DFT results

molybdenum (Im-3m), +1% [111] uniaxial strain / DFT (PBE) / average DOS within approximately ±0.2 eV of the Fermi level: 0.616 states/eV per atom / mean Fermi speed: 8.072 10⁵ m/s / isotropically averaged Drude plasma energy: 8.774 eV / unscreened plasma energy in the basal plane: 8.756 eV / intraband plasma energy for polarisation parallel to the c axis: 8.810 eV / orientation-averaged ρλ product: 5.925 10⁻¹⁶ Ω m²; vs measured: Mo (Im-3m): product of resistivity and mean free path = 7.7 10⁻¹⁶ Ω m² (film, 295 K, by Fuchs' model, Fuchs-Sondheimer fit of resistivity against thickness); unstrained Mo (Im-3m): plasma energy = 7.46 eV (Drude fit by eye to infrared optical constants), plasma energy = 5.78 eV (from infrared Drude fit, optical)
Ti (P6/mmm) / DFT (r2SCAN) / average DOS within approximately ±0.2 eV of the Fermi level: 0.803 states/eV per atom / mean Fermi speed: 2.252 10⁵ m/s / isotropically averaged Drude plasma energy: 2.692 eV / unscreened plasma energy in the basal plane: 2.649 eV / intraband plasma energy for polarisation parallel to the c axis: 2.775 eV / orientation-averaged ρλ product: 20.00 10⁻¹⁶ Ω m²; vs measured: Ti (P63/mmc): plasma energy = 2.52 eV (Drude fit by eye to infrared optical constants)
Pt7Cu (Fm-3m) / DFT (PBEsol) / average DOS within approximately ±0.2 eV of the Fermi level: 1.173 states/eV per atom
MgAgSn (F-43m), in the unit cell of MgCuSn / DFT (PBEsol) / average DOS within approximately ±0.2 eV of the Fermi level: 0.314 states/eV per atom / mean Fermi speed: 10.88 10⁵ m/s